According to HSE, the (100) surface of CaAu2Al (Pnma) (11.2 Å film) (remark: doubtful: it includes the strain energy of another functional's geometry) has a surface energy of 1.2 J/m². At the vdW-DF-cx level, the (110) surface of silver tin antimonide (Ag<sub>4</sub>SnSb) (P4/mmm, tetragonal) (10.5 Å film) shows a work function of 4.5 eV. At the GGA-PBEsol level, Hf substituting for Nb (8-fold site) in Nb6Fe7 (R-3m) (4.17% Hf) shows a density of states within about 0.4 eV of the Fermi level of 1.192 states/eV per atom, a spin polarisation near the Fermi level of -6.63 %, a net spin moment of the cell of 28.34 μB and a largest spin moment on one atom of 1.312 μB. At the PBEsol+DMFT level, W4MoC5 (P-6m2) shows a largest lasting moment of a d shell in the paramagnet of 0.059 μB and a largest instantaneous moment of a d shell of 1.708 μB. According to BEEF-vdW, Li substituting for Al (4-fold site) in sillimanite (Al2SiO5) (Pnma) (1 in 8) has a net spin moment of the cell of 2 μB and a largest spin moment on one atom of 0.517 μB. According to DFT-LDA, the (11-20) surface of Al5As2Sb3 (R3m) (8.4 Å film) has an electron affinity of 4.3 eV. According to GGA-PBEsol, a neutral vacancy on the Mg sublattice (VMg) (14-fold site) in intermetallic Mg<sub>4</sub>Pd<sub>3</sub>Au (R-3m, rhombohedral) (32-atom cell) has a density of states within about 0.4 eV of the Fermi level of 0.354 states/eV per atom. According to r²SCAN, a K atom occupying a La lattice site (KLa) (next to 3 As, 2 Bi and 1 Te) in La<sub>6</sub>BiAs<sub>3</sub>Te<sub>2</sub> (P-1, triclinic) (1 in 18) has a lattice constant a of 4.495 Å, a lattice constant b of 9.101 Å, a lattice constant c of 10.13 Å, a mean distance from the doped site to its 6 nearest neighbours of 3.303 Å and a change in volume per atom of 0.979 %. According to GGA-PBEsol, the (11-20) surface of intermetallic Be<sub>2</sub>Hf (P6/mmm, hexagonal) (5.6 Å film) has a density of states within about 0.2 eV of the Fermi level of 0.902 states/eV per atom. At the r2SCAN+rVV10 level, zirconium germanide (Zr<sub>2</sub>Ge) (I4/mmm, tetragonal) shows a formation energy of -0.8 eV per atom. At the r²SCAN level, intermetallic Ni<sub>2</sub>AuZn (Pmmn, orthorhombic) shows a volume of 13 Å³ per atom. At the mBEEF level, a neutral vacancy on the Bi sublattice (VBi) in intermetallic BaCuBi (P-6m2, hexagonal) (24-atom cell, from the pure elements) (remark: doubtful: it includes the strain energy of another functional's geometry) shows a formation energy of 3.2 eV. According to r²SCAN, Ru substituting for Pt (next to 6 Te) in mitrofanovite Pt3Te4 (R-3m) (1 in 12) has a lattice constant a of 4.004 Å, a lattice constant c of 36.74 Å, a mean distance from the doped site to its 6 nearest neighbours of 2.649 Å and a change in volume per atom of -0.820 %. At the GGA-PBEsol level, a neutral La-on-Co antisite (6-fold site) in La3Co2In4 (P3) (27-atom cell, from the pure elements) shows a formation energy of 0.8 eV. According to PBEsol+D3, the (11-20) surface of In3Ga2P4Sb (R3m) (8.2 Å film) (remark: doubtful: it includes the strain energy of another functional's geometry) has a surface energy of 0.7 J/m². According to r²SCAN, a neutral In antisite on the Ga site (InGa) (site 1 of 4) in intermetallic MgIn<sub>2</sub>Ga<sub>9</sub> (P4/mmm, tetragonal) (24-atom cell, from the pure elements) (remark: doubtful: it relaxed to a cell whose proportions differ from the given one's by over 8%) has a formation energy of 0.3 eV. According to r²SCAN, intermetallic LuAg<sub>5</sub> (C2/m, monoclinic) has a volume of 19 Å³ per atom. According to r²SCAN, Al substituting for Si (site 2 of 4) in SnSi2 (P2/m) (1 in 16) has a lattice constant a of 7.167 Å, a lattice constant b of 4.121 Å, a lattice constant c of 10.10 Å, a mean distance from the doped site to its 4 nearest neighbours of 2.518 Å and a change in volume per atom of 0.870 %. According to DFT-LDA, a neutral As vacancy in CaAsN (P21/m) (48-atom cell) (remark: doubtful) has a net spin moment of the cell of 0.207 μB and a largest spin moment on one atom of 0.034 μB. At the HSE level, the (100) surface of intermetallic Zr<sub>2</sub>InAl (I-4m2, tetragonal) (6.2 Å film) (remark: doubtful: it includes the strain energy of another functional's geometry) shows a surface energy of 1.8 J/m². According to r²SCAN, nickel tin antimonide (Ni<sub>3</sub>Sn<sub>2</sub>Sb<sub>2</sub>) (Cm, monoclinic) has a lattice constant a of 12.20 Å, a lattice constant b of 4.042 Å, a lattice constant c of 5.275 Å, a density of 8.612 g/cm³, a mean distance to the nearest neighbour of 2.578 Å and a β of the conventional cell of 103.1 °. According to SevenNet-0 (machine-learned potential), intermetallic Ta<sub>3</sub>TiRu<sub>4</sub> (Im-3m, cubic) has a shear modulus (Hill average) of 21.80 GPa, a Young's modulus (Hill average) of 63.49 GPa, a highest zone-centre vibration of the computed cell of 130.6 cm⁻¹, a Poisson's ratio (Hill average) of 0.456, a longitudinal speed of sound in a polycrystal of 4.541 km/s and a transverse speed of sound in a polycrystal of 1.288 km/s. According to PET-OMat-S (machine-learned potential), the (001) surface of intermetallic Pd<sub>6</sub>Al<sub>5</sub> (Immm, orthorhombic) (19.3 Å film) has a surface energy of 1.2 J/m². At the GGA-PBEsol level, the (10-11) surface of chromium palladium carbide (Cr<sub>2</sub>Pd<sub>2</sub>C) (R-3m, rhombohedral) (4.8 Å film) shows a magnetic moment of 0.4 μB per atom. At the optB86b-vdW level, intermetallic La<sub>8</sub>Ag<sub>2</sub>Al (C2/m, monoclinic) (remark: doubtful: it includes the strain energy of another functional's geometry) shows a formation energy of -0.1 eV per atom. According to r2SCAN+rVV10, a neutral vacancy on the Ni sublattice (VNi) (5-fold site) in intermetallic La<sub>2</sub>Ni<sub>3</sub>Zn<sub>5</sub> (P-4m2, tetragonal) (30-atom cell) has a density of states within about 0.4 eV of the Fermi level of 0.628 states/eV per atom. At the SevenNet-l3i5 (machine-learned potential) level, the (100) surface of intermetallic La<sub>3</sub>Pd (Pnma, orthorhombic) (3.6 Å film) shows a surface energy of 0.7 J/m². At the PBEsol+DMFT level, L12 MnPt3 (Pm-3m) shows a largest lasting moment of a d shell in the paramagnet of 3.959 μB and a largest instantaneous moment of a d shell of 4.065 μB. At the HSE level, a Na atom occupying a Sr lattice site (NaSr) in strontium yttrium oxide (SrY<sub>2</sub>O<sub>4</sub>) (Cmcm, orthorhombic) (1 in 4) shows a theoretical widest gap near the Fermi level of 4.339 eV, a theoretical gap between filled and empty levels of 0.000 eV, a net spin moment of the cell of 1 μB and a largest spin moment on one atom of 0.189 μB. Experimentally, undoped SrY2O4 (Pnma) has a band gap of 6.1 eV (vacuum-ultraviolet reflectance). At the HISS level, LuGaB<sub>2</sub>O<sub>5</sub>N (P1, triclinic) (middle pair) shows a theoretical gap between filled and empty levels of 3.831 eV, a net spin moment of the cell of 2 μB and a largest spin moment on one atom of 0.525 μB. At the HSE level, CsSiP<sub>2</sub>O<sub>7</sub>F (P2<sub>1</sub>, monoclinic) shows a theoretical widest gap near the Fermi level of 7.300 eV and a theoretical gap between filled and empty levels of 7.300 eV. According to BEEF-vdW, the (001) surface of Fe4Pt3Pd2 (C2/m) (7.7 Å film) has a density of states within about 0.2 eV of the Fermi level of 0.788 states/eV per atom, a spin polarisation near the Fermi level of -61.41 % and a largest spin moment on one atom of 3.204 μB.